| formula | space group | case | functional | remark | result | measured |
|---|---|---|---|---|---|---|
| TaCu | R-3m, No. 166 | - | MACE-MPA-0 (machine-learned potential) | - | formation energy 0.25 eV/atom | - |
| vacancy-ordered double perovskite Rb2PtBr6 | Fm-3m | neutral Br interstitial, 36-atom cell | GGA-PBE | doubtful: the moment doesn't fit the electron count, so bands are partly filled on this k-mesh | calculated widest gap near the Fermi level 0.976 eV; calculated gap between filled and empty levels 0.000 eV | - |
| MnCo | Pm-3m | (110) surface, 6.0 Å film | GGA-PBEsol | - | density of states within about 0.2 eV of the Fermi level 1.222 states/eV per atom; spin polarisation near the Fermi level 26.33 %; largest spin moment on one atom 3.034 μB | - |
| Cd3ZnTe3Se | R3m, No. 160 | - | GGA-PBE | - | formation energy -0.48 eV/atom | - |
| Pd3B | Pnma | (001) surface, 7.2 Å film | GGA-PBE | - | work function 4.80 eV | - |
| (1 0 0) Cu3Al surface | Pmmn, No. 59 | 8.5-Å-thick slab | GGA-PBE | - | work function 4.77 eV | - |
| thallium(I) iodide (TlI) | Cmcm, No. 63 | atomically thin sheet, 2-layer stack | DFT-LDA | - | electron affinity 3.22 eV | TlI (Cmcm): electron affinity = 3 eV |
| tantalum disulfide (TaS2) | R-3m, No. 166 | atomically thin sheet, 5-layer stack | rSCAN | - | work function 5.24 eV | TaS2 (P63/mmc): work function = 5.6 eV |
| YAlSi | Cmcm, No. 63 | neutral Y antisite on the Al site (YAl), 36-atom cell, μ_i = μ_i(pure element) | GGA-PBE | - | formation energy 1.16 eV | - |
| Al4N2SbP | Pm, No. 6 | - | PBE+D3 | - | density of states within about 0.4 eV of the Fermi level 0.128 states/eV per atom | - |
| Sn2S3Se | P3m1, No. 156 | - | PBE0@PBE | - | calculated widest gap near the Fermi level 1.948 eV; calculated gap between filled and empty levels 1.948 eV | - |
| (11-20) O3-NaScO2 surface | - | 4.7-Å-thick slab | GGA-PBEsol | - | calculated band gap 2.52 eV | - |
| (10-10) 2H-silicon carbide surface | P63mc, No. 186 | d_slab = 10.7 Å, hydrogen termination | PBE+D4 | - | ionization energy 4.97 eV | - |
| Sb4As2PNF2 | Cm, No. 8 | - | PET-MAD-S 1.6 (machine-learned potential) | - | formation energy -0.41 eV/atom | - |
| VW2N3 | Amm2, No. 38 | - | WC | - | density of states within about 0.4 eV of the Fermi level 0.488 states/eV per atom | - |
| Al2BAs3 | P3m1 | neutral As-on-Al antisite (site 2 of 2), 24-atom cell | PBE+D4 | - | calculated gap between filled and empty levels 0.000 eV | - |
| Ba2LaTaO6 | C2/m | - | r2SCAN meta-GGA | - | calculated widest gap near the Fermi level 4.154 eV; calculated gap between filled and empty levels 4.154 eV | - |
| alpha-Bi2Pd | C2/m | - | r2SCAN meta-GGA | - | density of states within about 0.2 eV of the Fermi level 0.347 states/eV per atom | - |
| Fe2PtNi9 | P-3m1, No. 164 | - | SevenNet-0 (machine-learned potential) | - | shear modulus (Hill average) 59.65 GPa; Young's modulus (Hill average) 163.4 GPa; elastic constant C11 314.3 GPa; elastic constant C12 172.1 GPa; elastic constant C13 148.5 GPa; elastic constant C33 317.2 GPa | - |
| NaPt3B | P6/mmm | neutral H interstitial, 30-atom cell, from the pure elements | r2SCAN+D3(BJ)-ATM | - | formation energy 0.16 eV | - |
| Al4Se3S | P3m1, No. 156 | Ge incorporated on the Al sublattice (GeAl) (site 4 of 4), 1 in every 16 substituted | r2SCAN+D3(BJ) | doubtful | net spin moment of the cell 0.109 μB; largest spin moment on one atom 0.005 μB | - |
| GeSi3 | C2/m | (001) surface, 20.0 Å film, hydrogen-capped | HSE06@PBE | - | electron affinity 3.54 eV | - |
| PdCo3 | P-6m2, No. 187 | - | GGA-PBEsol | - | net magnetic moment 1.35 μB/atom | - |
| Bi2P2Te2S | P2/m, No. 10 | - | GGA-PBE | doubtful: it includes the strain energy of another functional's geometry | energy of mixing from Bi2P2Te3 and Bi2P2S3 in the R-3m structure 4.224 meV/atom | - |